Simulation summary

r²SCAN gives hcp Ag (P63/mmc) (started as hcp) a resistivity at 300 K of 2.0 μΩ cm. When Ag (Fm-3m) is measured, the resistivity is 1.6 μΩ cm (300 K).
PET-OMAD-S (machine-learned potential) predicts that hcp lutetium (under 1.5 GPa) has an elastic constant C44 of 22.80 GPa, a Poisson's ratio (Hill average) of 0.274, a longitudinal speed of sound in a polycrystal of 2.862 km/s, a transverse speed of sound in a polycrystal of 1.598 km/s and an elastic Debye temperature of 178.2 K. In the lab, Lu (P63/mmc) at ambient pressure shows a longitudinal speed of sound of 2.765 km/s (293 K), a transverse speed of sound of 1.574 km/s (293 K) and a Debye temperature of 183 K (compiled low-temperature limit). In the lab, Lu (hcp, P63/mmc) at ambient pressure shows a C44 of 26.79 GPa (single crystal, 300 K) and a Poisson's ratio of 0.261.
rSCAN gives rock-salt tin telluride (#225) a volume of 32.3 Å³/atom. Experiment gives it a volume of 31.11 Å³/atom (diffraction).
GGA-PBEsol predicts that zinc-blende gallium phosphide (under 1 GPa) has a hole mass (harmonic mean over directions) of 0.210 m_e, a shear modulus (Hill average) of 53.14 GPa, a Young's modulus (Hill average) of 133.0 GPa, an elastic constant C11 of 138.6 GPa and an elastic constant C12 of 64.28 GPa. In experiments on GaP (F-43m) at ambient pressure, the hole mass is 0.5 m_e (298 K), the Young's modulus is 140 GPa and the C12 is 62.53 GPa (single crystal, 300 K). In experiments on GaP (cubic, F-43m) at ambient pressure, the C11 is 140.5 GPa. In experiments on GaP (zincblende, F-43m) at ambient pressure, the shear modulus is 58 GPa (isotropic polycrystal average).
r²SCAN predicts that GaAlP2 (P3m1) (-1% biaxial strain in the (0001) plane) has a volume of 20.3 Å³/atom.
DFT-LDA gives Mg$_8$Si$_3$Ge (#221) a bulk modulus of 59 GPa.
GGA-PBEsol gives antifluorite lithium sulfide (#225) a volume of 15.1 Å³/atom. In experiments on it, the volume is 15.62 Å³/atom (diffraction).
SevenNet-l3i5 (machine-learned potential) gives NbRuCo$_2$ (#123) a lowest optical phonon at the zone centre (negative if imaginary) of 66.75 cm⁻¹.
r²SCAN gives boron nitride (#42) ((010) plane strained biaxially by -1%) a computed band gap of 3.99 eV. In the lab, unstrained BN (phase not stated) shows a band gap of 6.4 eV (300 K, indirect).
GGA-PBEsol predicts that AgCuI$_2$ (#140) has a density of states within about 0.2 eV of the Fermi level of 0.455 states/eV per atom.
PBE0@PBE gives rock-salt barium selenide ((001) plane strained biaxially by +1.5%) a computed band gap of 3.43 eV. In the lab, unstrained BaSe (Fm-3m) shows a band gap of 3.58 eV.
GGA-PBEsol gives face-centered cubic lithium ((110) plane strained biaxially by +2.4%) an electron-phonon coupling constant λ of 0.347 and an electrons' mean free path at 300 K of 11.33 nm. Experiment gives unstrained Li (phase not stated) an electron–phonon coupling constant of 0.25 (point-contact (transport-like) lambda, free-electron model, point-contact spectroscopy).
GGA-PBEsol predicts that C54 titanium disilicide ((001) plane strained biaxially by -1%) has a density of states within about 0.2 eV of the Fermi level of 0.362 states/eV per atom, a Drude plasma energy (mean over directions) of 5.190 eV, a resistivity times mean free path, ρλ (mean over directions) of 12.01 10⁻¹⁶ Ω m², an energy relative to the unstrained cell of 3.217 meV/atom and a mean in-plane stress, positive in tension of -3.778 GPa. Measurements on unstrained TiSi2 (Fddd) find a plasma energy of 4.2 eV (Drude fit to optical constants).
r²SCAN predicts that B2 HfRu (Pm-3m) has a density of states within about 0.2 eV of the Fermi level of 0.184 states/eV per atom, a mean Fermi velocity of 7.800 10⁵ m/s, a Drude plasma energy (mean over directions) of 4.165 eV and a resistivity times mean free path, ρλ (mean over directions) of 23.36 10⁻¹⁶ Ω m².
PBE+D3 predicts that zinc-blende ZnS (#216) (uniaxial strain ∥ [111]: -0.75%) has a volume of 19.8 Å³/atom. When unstrained ZnS (F-43m) is measured, the volume is 19.78 Å³/atom (diffraction).
PET-OMAD-S (machine-learned potential) gives pyrite-type iron ditelluride (#205) a volume of 19.9 Å³/atom. When FeTe2 (Pnnm) is measured, the volume is 21.44 Å³/atom (diffraction).
r²SCAN gives RbO$_3$F (#160) a lowest optical phonon at the zone centre (negative if imaginary) of -154.9 cm⁻¹.
DFT-LDA gives CaMg2Bi2 (P-3m1) a hole mass (harmonic mean over directions) of 0.114 m_e. Measurements on CaMg2Bi2 (P-3m1) find a hole mass of 0.46 m_e (single crystal, density-of-states mass from room-temperature Seebeck and Hall data).
GGA-PBEsol predicts that LiRuGa2 (Fm-3m) has a volume of 13.4 Å³/atom. As measured, it has a volume of 14.03 Å³/atom (diffraction).
PET-OMat-S (machine-learned potential) gives L12 LiAl$_3$ a longitudinal speed of sound in a polycrystal of 6.635 km/s, a transverse speed of sound in a polycrystal of 3.737 km/s and an elastic Debye temperature of 488.6 K.
GGA-PBEsol gives anatase (titanium dioxide) ((001) plane strained biaxially by -1%) a strain normal to the (001) plane of 1.612 %.
PET-MAD-S 1.6 (machine-learned potential) gives fluorite-type lanthanum dihydride (#225) ((001) plane strained biaxially by -1%) a lowest optical phonon at the zone centre (negative if imaginary) of 809.5 cm⁻¹.
GGA-PBEsol gives antifluorite lithium selenide (#225) (uniaxial strain ∥ [001]: +0.8%) a Poisson's ratio (Hill average) of 0.193, a longitudinal speed of sound in a polycrystal of 4.903 km/s, a transverse speed of sound in a polycrystal of 3.025 km/s and an elastic Debye temperature of 381.9 K.
GGA-PBEsol gives CdMgS$_2$ (#160) (remark: without LO-TO splitting) a highest zone-center phonon of 337 cm-1.